Computed values

wurtzite AlSb in P63mc, (11-20) surface; r²SCAN; surface energy per unit area 0.58 J/m²
LaAlF6 in R-3m; r2SCAN0; cell volume per atom 11.3 A^3/atom
Zn<sub>5</sub>CdSe<sub>3</sub>S<sub>3</sub> in Pmm2; HSE06, with r2SCAN's spin-orbit correction; calculated photodiode band gap 2.35 eV
Sm2BiTe in R-3m; r²SCAN; bulk elastic modulus 60 GPa
Li2ScHO2 in P-3m1; r²SCAN; rigidity modulus 54 GPa; Young's modulus E 134 GPa
LiBO<sub>2</sub>(010) slab in Pnma; r2SCAN+rVV10; surface energy per unit area 0.41 J/m²
SnIn<sub>2</sub>ZnAs<sub>4</sub> in I-4; HSE06; calculated band gap 0.55 eV
Cu<sub>3</sub>CsO<sub>2</sub> in P-3m1, temperature: 900, bands: hse06, carriers: electrons, doping: 19; AMSET without the carriers' screening of phonons (r2SCAN's bands fitted to HSE06's, with spin-orbit coupling); AMSET thermopower at n = 10¹⁹ cm⁻³ and T = 900 K -523 μV K⁻¹; (S²σ)_max (n-type, T = 900 K, AMSET) 7.2 μW/(cm K²); n-type PF_max at 900 K (AMSET, best axis) 7.5 μW/(cm K²); n-type power factor anisotropy at 900 K (AMSET, best-axis peak over worst-axis value at the same doping) 1.1; peak n-type ZT at 900 K with an assumed lattice thermal conductivity 0.49
β-Ta in P4<sub>2</sub>/mnm; r²SCAN; width of the photon-energy interval showing hyperbolic behaviour 0.00 eV; C* 3; L* 82; a* (redness/greenness) -1; colour coordinate b* 3; smallest eigenvalue of the plasma frequency tensor 1.66 eV
Zn<sub>3</sub>K<sub>2</sub>Te<sub>4</sub> in Ibam; r2SCAN+rVV10; E<sub>f</sub> -0.79 eV atom⁻¹
sillimanite (Al<sub>2</sub>SiO<sub>5</sub>), (010) face; r²SCAN; VBM depth below vacuum 8.25 eV
Bi<sub>2</sub>O<sub>5</sub>Te in C2/c; HSE06; calculated E<sub>g</sub>^dir 3.25 eV; calculated E<sub>g</sub> (with SOC) 3.15 eV [lab value: Bi2O5Te (Aem2): band gap 3.21 eV]